DFT results

With r2SCAN with independent particles and HSE06's gap, where absorption reaches 1 per μm, we obtain for orthorhombic SnAlCuS4 in Imma (gap: HSE06, wavelength: 589, thickness: 500) (remark: by direct transitions alone, 0.10 eV above the indirect gap) a threshold energy hν for an absorption coefficient of 1 per micron of 1.56 eV.

Calculations on cubic MgLu2Te4 in Fd-3m with r²SCAN yield an enthalpy of formation of -1.42 eV per atom.

In the lab, NiMnSb (F-43m) shows a saturation moment per atom of 1.28 μB (C1b). Calculations on half-Heusler NiMnSb with r²SCAN yield a magnetic moment per atom of 1.35 μB/atom.

When Ag2O3 (Fdd2) is measured, the density is 7.084 g/cm³. With r2SCAN+rVV10, we obtain for orthorhombic Ag2O3 in Fdd2 a density of 7.15 g/cm3, an E_hull (compound itself excluded from the hull) of 71 meV/atom and a crystal binding energy relative to isolated atoms of 3.05 eV per atom.

Measurements on Ti5Te4 (I4/m) find a volume of 21.65 Å³/atom (diffraction). Calculations on tetragonal Ti5Te4 in I4/m with r2SCAN+rVV10 yield a mean atomic volume of 22.4 Å3/atom.

With r²SCAN, we obtain for monoclinic ZrCu2Te3 in C2/m a K0 of 44 GPa.

With r2SCAN+rVV10, we obtain for monoclinic Sn3NiCa3 in C2/m a density of 4.92 g/cm3, an E_hull (compound itself excluded from the hull) of -1 meV/atom, a crystal binding energy relative to isolated atoms of 3.80 eV per atom and a DOS at the Fermi level of 0.36 per eV per atom.

With HSE, we obtain for tetragonal CuAg2AsS4 in I-4 a computed E_gap of 1.55 eV.